Computed values

When AlB2-type ScB2 is calculated with mBEEF, the V/N is 10.0 Å^3/atom. In the lab, it shows a volume of 10.08 Å³/atom (diffraction).

When ordered HgSn0.5Si0.5Bi2 [I-4] is calculated with DFT (LDA), the V/N is 34.3 Å^3/atom.

When CrMoV2 [F-43m] ((001) in-plane biaxial strain of +3%, no out-of-plane cell relaxation) is calculated with DFT-r2SCAN (remark: without LO-TO splitting), the highest phonon wavenumber at q = 0 (without LO–TO splitting) is 284 1/cm.

When ScClIBr [C2] is calculated with rev-vdW-DF2, the V/N is 32.5 Å^3/atom.

When TlKRb2I4 [P2/m] is calculated with DFT-r2SCAN, the V/N is 47.4 Å^3/atom.

When Mg2Bi2S4IBr [Cm] is calculated with DFT-PBEsol, the static dielectric constant ε0 is 24.6.

When Ga5PBi3Sb [Imm2] is calculated with PET-OMat-S (machine-learned potential), the bulk elastic modulus is 41 GPa.

When PdY [Cmcm] (+2.4% uniaxial deformation along [010]) is calculated with DFT-PBEsol, the lowest optical phonon frequency at Γ (imaginary shown as negative) is 92.19 1/cm.

We ran DFT-PBEsol on YLa2Mg [I-4m2] and found that its V/N is 30.5 Å^3/atom.

When CrNi2Ag [P4/mmm] is calculated with DFT (LDA), the N(E) within ~0.2 eV of EF is 0.891 states/eV per atom and the mean magnitude of the group velocity on the Fermi surface is 3.332 10⁵ m/s.

When W2Ta3 [I4/mmm] (constrained to the Ta3Nb2 lattice) is calculated with DFT (LDA), the calculated band-gap energy is 0.00 eV.

When half-Heusler TiNiGe [F-43m] is calculated with DFT-r2SCAN, the a-axis lattice constant is 5.620 Å, the ρ is 6.705 g/cm³, the mean nearest-neighbor separation is 2.434 Å and the avg. distance from Ni to its 8 NNs is 2.434 Å. Measurements on TiNiGe (NiTiSi type, Pnma) find a density of 7.11 g/cm³ (293 K, X-ray density, X-ray diffraction).

We ran DFT-PBEsol on WNb [Cmmm] and found that its E_f is -0.05 eV/atom.

When CdSr2O3 [Imm2] (+1.6% (001) biaxial strain) is calculated with DFT-PBEsol, the distance from cadmium to the furthest atom in its first coordination sphere is 2.529 Å and the strain along the (001) plane normal is -1.159 %.

We ran HSE06+BSE on MgCa3C4N8 [R-3m] and found that its EB of the lowest-lying direct exciton is 0.952 eV and its index of refraction n at a wavelength of 589 nm accounting for electron-hole attraction is 1.926.

We ran DFT-PBEsol on layered RhLiO2 [R-3m] and found that its lowest optical phonon frequency at Γ (imaginary shown as negative) is 146.0 1/cm.